Bi1 Hf1 Te1, atomically thin sheet, 2L, parallel orientation, Te eclipsing Te
functional: SG4
density of states N(E) averaged over approximately EF ± 0.2 eV: 0.451 states/eV per atom

Al1 Mg4 Y6 Zn1 (space group #10), superlattice with a 1 + 1 repeat
functional: r2SCAN
density of states N(E) averaged over approximately EF ± 0.4 eV: 0.837 states/eV per atom

fluorite-type PtAl₂
functional: LDA
E_f: -0.91 eV atom⁻¹
lab value: formation enthalpy = -252 kJ/mol, or -0.8706 eV/atom (quoted from the de Boer and Pretorius compilations)

rutile VO₂ (space group #136)
functional: RPA@r2SCAN
E_f: -2.44 eV atom⁻¹
lab value: formation enthalpy = -713 kJ/mol (tetragonal)

HfTiGe2O8 (space group P2/c), 2 + 2 superlattice
functional: PBEsol+DMFT
max. long-lived d moment (PM state): 0.014 Bohr magnetons
largest instantaneous d-shell moment m_inst: 1.149 Bohr magnetons

As1 Ge2 P1 (space group #39), superlattice with a 4 + 4 repeat
functional: r2SCAN
avg. distance from As to its 5 NNs: 2.603 Å

Ca1 Na1 Sb1 (space group #216)
functional: TASK
remark: doubtful
mh* (harmonic average over directions): 1.969 mₑ

Ag2In (space group Cmcm)
functional: HSEsol
density of states N(E) averaged over approximately EF ± 0.4 eV: 0.236 states/eV per atom

Rb6 Se5 Te1 (space group #157)
functional: HSE06
computed band gap: 1.71 eV

Br3 I3 Rb2 Zr1 (space group #166), superlattice with a 2 + 2 repeat
functional: HSE06
E_f: -1.64 eV atom⁻¹

Cd1 Hg1 Se2 (space group #115), superlattice with a 2 + 2 repeat
functional: PBEsol
volume: 28.6 Å³/atom

Ba2 Co1 Fe1 La4 (space group #160), superlattice with a 1 + 1 repeat
functional: LDA
density of states N(E) averaged over approximately EF ± 0.4 eV: 1.181 states/eV per atom

Ge1 O4 Si1 (space group #17), superlattice with a 4 + 4 repeat
functional: HSE06
avg. distance from Ge to its 4 NNs: 1.732 Å

Cl1 H2 I3 Lu1 Y1 (space group #156), superlattice with a 1 + 1 repeat
functional: HSE06+D3
density: 5.684 g/cc
average nearest-neighbor distance: 2.621 Å
lattice parameter along the a axis: 3.888 Å
cell parameter along the c axis: 15.22 Å
avg. distance from Y to its 3 NNs: 2.245 Å
avg. distance from Lu to its 3 NNs: 2.245 Å

Ga1 Si2 Y1 (space group #123)
functional: r2SCAN
density of states N(E) averaged over approximately EF ± 0.4 eV: 0.365 states/eV per atom

Al3 Cu1 Pt4 (space group #47)
functional: r2SCAN
density of states N(E) averaged over approximately EF ± 0.4 eV: 0.264 states/eV per atom

HfSnTe4 (space group P3m1), 2 + 2 superlattice
functional: HSE06
remark: doubtful: it includes the strain energy of another functional's geometry
E_f: -0.53 eV atom⁻¹

Ir4 Y3 Zr1 (space group #123)
functional: r2SCAN
remark: doubtful
E_f: -0.93 eV atom⁻¹

Hf3 Sn1 (space group #223)
functional: PET-OMat-S (machine-learned potential)
E_f: -0.21 eV atom⁻¹

Ca1 H6 Mg1 Sr1 (space group #164), superlattice with a 2 + 2 repeat
functional: PBEsol
E_f: -0.48 eV atom⁻¹

C3 Nb2 Ti2 (space group #12)
functional: PET-OMAD-S (machine-learned potential)
E_f: -0.80 eV atom⁻¹

A15 V₃Si
functional: PBEsol
density of states N(E) averaged over approximately EF ± 0.4 eV: 1.244 states/eV per atom

Co1 Hf2 Ni1 (space group #11)
functional: r2SCAN
lattice parameter along the a axis: 5.077 Å
unit-cell parameter b: 4.074 Å
cell parameter along the c axis: 6.368 Å
density: 12.60 g/cc
average nearest-neighbor distance: 2.620 Å
angle β between the conventional lattice vectors a and c: 108.2 °

Cd1 Hg1 O2 (space group #51), superlattice with a 1 + 1 repeat
functional: rev-vdW-DF2
spectral reflectance at 589 nm: 28.01 %
index of refraction at 589 nm: 2.912
extinction coefficient at 589 nm: 0.936
index of refraction at 193 nm: 1.637
extinction coefficient at 193 nm: 1.261